Q: What does DFT-PBEsol give for a neutral Cd monovacancy (VCd) (next to 4 Te) in MgCd$_4$Se$_2$Te$_3$ [Cm, no. 8] (30-atom cell) (remark: doubtful: the moment doesn't fit the electron count, so bands are partly filled on this k-mesh)?
A: The theoretical maximum gap around the Fermi energy is 0.225 eV and the theoretical highest occupied to lowest unoccupied eigenvalue gap is 0.000 eV.

Q: What does r2SCAN+D3(BJ) give for a neutral Al-on-Ga antisite (AlGa) (next to 4 As) in Ga$_2$Al$_3$PAs$_4$ [Imm2, no. 44] (30-atom cell)?
A: The theoretical maximum gap around the Fermi energy is 1.770 eV and the theoretical highest occupied to lowest unoccupied eigenvalue gap is 1.770 eV.

Task: estimate the DD-r2SCANH result for ZrTiPt$_2$Si$_2$ [P-4m2, no. 115].
Answer: theoretical maximum gap around the Fermi energy 1.550 eV and theoretical highest occupied to lowest unoccupied eigenvalue gap 1.550 eV

Task: estimate the DFT-HSE06 result for a Li dopant on a Nb site (LiNb) in monoclinic wolframite scandium orthoniobate (1 in 4).
Answer: theoretical maximum gap around the Fermi energy 2.337 eV, theoretical highest occupied to lowest unoccupied eigenvalue gap 2.337 eV, total spin magnetic moment of the cell 4 Bohr magnetons and largest local spin magnetic moment μ$_{spin}$ 0.740 Bohr magnetons
When ScNbO4 (P2/c) is measured, the optical gap is 4.8 eV (from a fit with excitons, not a Tauc plot, at room temperature, by diffuse reflectance, on a powder).